Calculated properties

lithium titanium sulfide Li$_2$TiS$_3$ (space group #148) by HSE06 hybrid DFT -> computed least direct gap 2.01 eV
Y3Al3Cr2O12 (space group Ia-3d) by HSE06 hybrid DFT -> computed least direct gap 5.02 eV
Ca$_3$Lu$_2$Si$_3$O$_{12}$ (space group #230) by HSE06 hybrid DFT -> computed least direct gap 5.72 eV
Bi3Ir8Sb5Se6S2 (space group P1) by r2SCAN meta-GGA -> computed least direct gap 1.45 eV
intermetallic MoCoGa (space group #216) by HSE06 hybrid DFT -> computed least direct gap 0.30 eV
KMoOCl2F3 (space group P-1) by HSE06 hybrid DFT -> computed least direct gap 3.13 eV
cubic RuTe$_2$ by HSE06 hybrid DFT -> computed least direct gap 1.02 eV
Cs$_2$GeO$_3$ (space group #63) by r2SCAN0 -> computed least direct gap 5.89 eV, density 4.86 g/cm³, energy above competing phases 34 meV/atom
AgMnO4 (space group I41/a) by HSE06 hybrid DFT -> computed least direct gap 1.85 eV, computed band gap with spin-orbit coupling 1.38 eV
Cu$_2$SiTe$_3$ (space group #9) by HSE06 hybrid DFT -> computed least direct gap 0.95 eV
ordered Ga$_{0.75}$Al$_{0.25}$N (space group #8) by HSE06 hybrid DFT -> computed least direct gap 3.75 eV, computed band gap with spin-orbit coupling 3.74 eV, density 5.45 g/cm³, energy above competing phases 5 meV/atom; vs observed: Ga0.75Al0.25N (alloy, amorphous): optical gap = 4.1 eV (film, from transmission cutoff near 300 nm, UV-visible transmission); Ga0.75Al0.25N (alloy, P63mc): band gap = 3.95 eV (film, 106 nm, 300 K, spectroscopic ellipsometry)
LiZr$_2$RhIrCuSn$_2$ (space group #115) by HSE06 hybrid DFT -> computed least direct gap 1.34 eV
potassium sodium gold antimonide KNaAuSb (space group #59) by HSE06 hybrid DFT -> computed least direct gap 1.10 eV, computed band gap with spin-orbit coupling 0.99 eV
ZnP$_2$N$_4$ (space group #148) by HSE06 hybrid DFT -> computed least direct gap 6.00 eV
RbHfON (space group #61) by HSE06 hybrid DFT -> computed least direct gap 2.97 eV
P$_4$Se$_3$ (space group #11) by HSE06 hybrid DFT -> computed least direct gap 2.65 eV
ordered InAs$_{0.25}$P$_{0.75}$ (space group #31) by HSE06 hybrid DFT -> computed least direct gap 1.22 eV
Pb$_4$HfSn$_2$TeO$_{13}$ (space group #4) by HSE06 hybrid DFT -> computed least direct gap 2.58 eV
PHF$_4$ (space group #63) by HSE06 hybrid DFT -> computed least direct gap 9.62 eV
AsP$_3$ (space group #146) by HSE06 hybrid DFT -> computed least direct gap 2.09 eV, density 3.42 g/cm³
TlLaTeSe (space group #216) by HSE06 hybrid DFT -> computed least direct gap 2.43 eV
yttrium niobium oxide YNb$_3$O$_6$ (space group #182) by HSE06 hybrid DFT -> computed least direct gap 2.22 eV, computed band gap with spin-orbit coupling 2.17 eV, density 6.11 g/cm³, energy above competing phases -46 meV/atom
Be$_4$GeTe$_5$ (space group #156) by HSE06 hybrid DFT -> computed least direct gap 2.27 eV
(C$_2$H$_6$)(CH$_4$)(HCl)$_2$(PCl$_2$F) (space group #1) by HSE06 hybrid DFT -> computed least direct gap 6.16 eV
potassium copper cadmium telluride KCuCdTe$_2$ (space group #62) by HSE06 hybrid DFT -> computed least direct gap 1.23 eV
Ba$_2$Ge$_3$O$_8$ (space group #147) by HSE06 hybrid DFT -> computed least direct gap 5.28 eV
yttrium tantalum oxide YTa$_7$O$_{19}$ (space group #188) by HSE06 hybrid DFT -> computed least direct gap 4.87 eV, density 8.32 g/cm³, energy above competing phases -4 meV/atom
platinum zirconium oxide PtZrO$_4$ (space group #65) by HSE06 hybrid DFT -> computed least direct gap 2.07 eV
Cu$_2$ZnSiSe$_3$S (space group #8) by HSE06 hybrid DFT -> computed least direct gap 1.78 eV, density 4.92 g/cm³, energy above competing phases 10 meV/atom
wurtzite BeS by HSE06 hybrid DFT -> computed least direct gap 6.20 eV
Ag$_2$Pb$_2$Te$_2$Se (space group #166) by HSE06 hybrid DFT -> computed least direct gap 1.08 eV
intermetallic TiAuIn (space group #216) by HSE06 hybrid DFT -> computed least direct gap 1.16 eV